r2SCAN+rVV10 with independent particles and HSE06's gap, where absorption reaches 1 per μm run on orthorhombic CuGeO3 (Pmma), r2SCAN+rVV10 optimized structure finished: calculated E_g,opt = 3.91 eV [expt.: band gap = 3.5 eV (orthorhombic chain germanate, optical absorption)]